DFT results

Calculations on MgMnTe2 (P3m1) with PBE (remark: not the ground state) yield a magnetic moment per atom of 1.25 μ_B/atom.
Calculations on In6BP5As2 (I4mm) with PET-OMAD-S (machine-learned potential) yield a lowest zone-center optical phonon frequency (negative if imaginary) of -375.5 1/cm.
Calculations on NaLiTaNbO6 (R3) with PBEsol (remark: doubtful) yield a conduction-band effective mass of 2.22 m0.
With PBE+D3(BJ), we obtain for SbVAs2F2 (P-6m2) (-4.5% biaxial strain in the (0001) plane) a relative change in the (0001) interplanar spacing of 1.274 %.
With r2SCAN, we obtain for Ta2MoN3 (P3) a V/N of 11.2 Å^3/atom.
With MACE-MPA-0 (machine-learned potential), we obtain for In2ScAlO6 (P4/mmm) a lowest zone-center optical phonon frequency (negative if imaginary) of -275.2 1/cm.
With revPBE, we obtain for Hf5SiN8 (F-43m) a calculated bandgap of 1.09 eV.
Calculations on hexagonal close-packed Rh ([11-20] axis strained uniaxially by +0.8%) with GFN1-xTB (tight binding) yield a V/N of 14.4 Å^3/atom. When unstrained Rh (Fm-3m) is measured, the volume is 13.75 Å³/atom (diffraction).
Calculations on CuSe (P4_2/mmc) with PBEsol+D3 yield an enthalpy of formation of -0.01 eV per atom. In the lab, CuSe (P63/mmc) shows a formation enthalpy of -39.6 kJ/mol (at 298 K, by calorimetry).
With AM05, we obtain for KTlCr2F6 (Fm-3m) a magnetic moment per atom of 0.80 μ_B/atom.
Calculations on RuNi (Cmmm) with PBE yield a magnetic moment per atom of 0.06 μ_B/atom.
With PET-MAD-S 1.6 (machine-learned potential), we obtain for a two-dimensional (2D) nanosheet of Ga2Te2ClI (in-plane εxx = εyy = +1.5%) an E(ε) − E(0) of 2.609 meV/atom and a mean in-plane stress (σxx + σyy)/2 (negative in compression) of 0.651 N/m.
With PBE, we obtain for NaH6SO6F (R3) a V/N of 8.6 Å^3/atom.
With EAM (force field), we obtain for TiW2AlCo8 (P3m1) a lowest zone-center optical phonon frequency (negative if imaginary) of 47.27 1/cm.
Calculations on In6PAs4Sb (Pm) (+1% biaxial strain in the (001) plane) with r2SCAN yield an E(ε) − E(0) of 2.075 meV/atom and a mean in-plane stress (negative in compression) of 1.141 GPa.
Calculations on luzonite-type InGa3As4 (+2.4% (001) biaxial strain) with PBE+D3 (remark: doubtful: it includes the strain energy of another functional's geometry) yield an E(ε) − E(0) of 1.722 meV/atom.
With PBEsol, we obtain for a two-dimensional (2D) nanosheet of Pt2SeTe a nearest-neighbor distance averaged over all atoms of 2.579 Å, a height difference Δz between the highest and lowest atoms of 3.560 Å, a unit cell dimension a of 3.846 Å and an average of the 8 shortest interatomic distances from the Pt site of 2.671 Å.
Calculations on TaVSe5 (I4mm) (under 4.5 GPa) with PBE yield a density of states within about 0.2 eV of the Fermi energy of 0.627 states/eV per atom and a highest spin magnetic moment among all atomic sites of 0.000 μB.
With PBE+D3(BJ), we obtain for GaAlNSb (R3m) a V/N of 17.8 Å^3/atom.
Calculations on GeBi4Te7 (P-3m1) with rev-vdW-DF2 yield an enthalpy of formation of -0.21 eV per atom. In experiments on it, the formation enthalpy is -191 kJ/mol (quantitative DTA).
Calculations on L12 Pt3Zn (Pm-3m) (+1% uniaxial strain along [001]) with AM05 (remark: doubtful) yield an average electron speed at the Fermi level of 4.066 10⁵ m/s.
Calculations on Cs4BaBr6 (R-3c) (+1.2% uniaxial strain along [11-20]) with r2SCAN (remark: doubtful) yield a hole effective mass (harmonic mean over directions) of 2.462 m0.
Calculations on TaPtSi2 (Pmn2_1) with PET-MAD-S 1.6 (machine-learned potential) yield a lowest zone-center optical phonon frequency (negative if imaginary) of 81.96 1/cm.
Calculations on PtCu2 (P-3m1) with PBE yield a lowest zone-center optical phonon frequency (negative if imaginary) of 79.06 1/cm.
With PBE0@PBE, we obtain for LaBrCl2 (Pm) (+3% strain along the [100] axis, no transverse cell relaxation) a calculated direct gap Eg,dir of 6.809 eV.
With r2SCAN, we obtain for K2NiCl4 (P4/mmm) a calculated bandgap of 0.90 eV.
Calculations on Pt4SiGe3 (Pm) with PBEsol yield a V/N of 15.9 Å^3/atom.
With AM05, we obtain for MgZnO2 (P3m1) (P3m1-ordered, unlike-pair fraction 50%) (remark: doubtful: it includes the strain energy of another functional's geometry) a ΔE relative to the P3m1 ordered structure (38% unlike pairs) of -2.061 meV/atom.
With PBE+D4, we obtain for Ga4NPAs2 (I-4) a V/N of 18.8 Å^3/atom.
With PET-OMAD-S (machine-learned potential), we obtain for Ca3LaGe8 (P-4m2) an enthalpy of formation of -0.51 eV per atom.
With PBE, we obtain for HfZrCN (R3m) (+2% (0001) biaxial strain) a relative change in the (0001) interplanar spacing of -1.203 %.
Calculations on MnTiO3-II (under 8 GPa) with r2SCAN yield a unit cell dimension a of 5.121 Å, a c-axis lattice parameter of 13.55 Å, a calculated density of 4.885 g/cm3, a nearest-neighbor distance averaged over all atoms of 1.904 Å, a shortest bond length from Mn to its first coordination sphere of 2.057 Å and a distance from Mn to its farthest first-shell neighbor of 2.225 Å. Experiment gives MnTiO3 (LiNbO3 structure (MnTiO3-II), R3c) at ambient pressure a density of 4.68 g/cm³. Experiment gives MnTiO3 (R3c) at ambient pressure a = 5.205, c = 13.7 Å.